Crystal; Space group; Case; Method; Remark; Result; lab value
h-BN; P63/mmc; -2% biaxial strain in the (0001) plane; rev-vdW-DF2; -; softest optical mode frequency at q = 0 (negative if unstable) 35.83 cm^-1; -
AlScSi2O7; C2; -; GGA-PBE; -; V/N 10.7 Å^3/atom; -
pyrite-type FeTe2; Pa-3; -; rev-vdW-DF2; -; V/N 20.4 Å^3/atom; FeTe2 (Pnnm): volume 21.44 Å³/atom (diffraction)
Ga4Al2P3Sb3; P-4m2; P-4m2 configuration, 44% heteroatomic pairs; GGA-PBE; -; "unit-cell edge length a 4.139 Å; c-axis lattice parameter 17.59 Å; ρ_calc 4.361 g/cm3; ⟨dNN⟩ 2.492 Å"; -
Zr2NbN3; Immm; -; rev-vdW-DF2; -; density of states within about 0.2 eV of the Fermi energy 0.359 states/eV per atom; -
Mo2Cr2CN3; P-6m2; P-6m2 order with 20% unlike pairs; MACE-MPA-0 (machine-learned potential); -; V/N 9.3 Å^3/atom; -
PdPtSbP; P3m1; -; GGA-PBEsol; -; V/N 18.1 Å^3/atom; -
CdGe2SiTe5; P3m1; -2.4% biaxial strain in the (0001) plane; LDA; -; V/N 25.7 Å^3/atom; -
Fe2PtNi; Cmmm; under biaxial strain of -2% in the (010) plane; GGA-PBEsol; -; magnetization M 1.57 μB per atom; -
2H-WTe2; P63/mmc; -; optB88-vdW; -; V/N 26.5 Å^3/atom; -
LaIn3; Pm-3m; -; GGA-PBE; -; "density of states within about 0.2 eV of the Fermi energy 0.526 states/eV per atom; Voigt–Reuss–Hill shear modulus 27.79 GPa; Hill Young's modulus EH 70.32 GPa; single-crystal elastic constant C11 82.98 GPa; single-crystal elastic constant C12 33.36 GPa; single-crystal elastic constant C44 29.98 GPa"; -
AlGaAs2; Pm; -; PBE+D3(BJ); -; V/N 23.0 Å^3/atom; -
AlN; P63/mmc; at 1.5 GPa; WC; -; calculated minimum direct energy gap 2.616 eV; AlN (F-43m): smallest direct gap 5.93 eV (film, spectroscopic ellipsometry)
AlNbO4; Cmmm; under biaxial strain of +0.8% in the (010) plane; GGA-PBE; -; "unit-cell edge length a 6.483 Å; lattice parameter b 6.551 Å; c-axis lattice parameter 3.019 Å; ρ_calc 4.762 g/cm3; ⟨dNN⟩ 1.967 Å; shortest O–neighbor distance in the first coordination shell 1.960 Å"; -
NiMn; R-3m; under biaxial strain of -3% in the (0001) plane; MACE-MPA-0 (machine-learned potential); -; V/N 10.9 Å^3/atom; unstrained NiMn (P4/mmm): volume 11.89 Å³/atom (diffraction)
BaLuAl4Ge4; P2/m; -; GGA-PBE; -; heat of formation -0.34 eV per atom; -
V3AlC2; P63/mmc; -; PET-OMat-S (machine-learned potential); -; "Voigt–Reuss–Hill shear modulus 144.7 GPa; Hill Young's modulus EH 344.8 GPa; single-crystal elastic constant C11 358.8 GPa; single-crystal elastic constant C12 73.95 GPa; single-crystal elastic constant C13 112.9 GPa; single-crystal elastic constant C33 364.6 GPa"; -
NbW2Mo; Pmmm; shear strain of +3.38% between the [100] and [001] directions; GGA-PBEsol; -; "⟨dNN⟩ 2.711 Å; shortest W–neighbor distance in the first coordination shell 2.711 Å; distance from W to its farthest first-shell neighbor 2.799 Å"; -
TiIn; Pm-3m; in the unit cell of HfIn; PET-OMat-S (machine-learned potential); without LO-TO splitting; top zone-centre optical mode 157 cm^-1; -
ZnGeO2; Cmc2_1; -; rev-vdW-DF2; -; "ρ_calc 5.927 g/cm3; ⟨dNN⟩ 1.910 Å; unit-cell edge length a 4.300 Å; lattice parameter b 4.757 Å; c-axis lattice parameter 9.314 Å; mean bond length between the Zn site and its 4 nearest neighbours 2.143 Å"; -
RbGeBrI2; Cm; +3.6% uniaxial strain along [001]; GGA-PBEsol; -; "direction-averaged hole mass mh (harmonic mean) 0.162 mₑ; uniaxial stress (+ tensile, − compressive) 0.576 GPa"; -
IrNi3Si4; Pm; under biaxial strain of -1.5% in the (010) plane; r²SCAN; -; "unit-cell edge length a 5.116 Å; lattice parameter b 3.421 Å; c-axis lattice parameter 5.697 Å; ρ_calc 8.004 g/cm3; ⟨dNN⟩ 2.297 Å; shortest Si–neighbor distance in the first coordination shell 2.254 Å"; -
MgZnHg6SeSTe6; R3m; under biaxial strain of -0.75% in the (0001) plane; GGA-PBEsol; -; "unit-cell edge length a 8.854 Å; c-axis lattice parameter 22.05 Å; ρ_calc 7.220 g/cm3; ⟨dNN⟩ 2.630 Å; shortest S–neighbor distance in the first coordination shell 2.343 Å; distance from S to its farthest first-shell neighbor 2.638 Å"; -
Hf2ZrS6; R-3; -; PBE+D3(BJ); -; V/N 21.6 Å^3/atom; -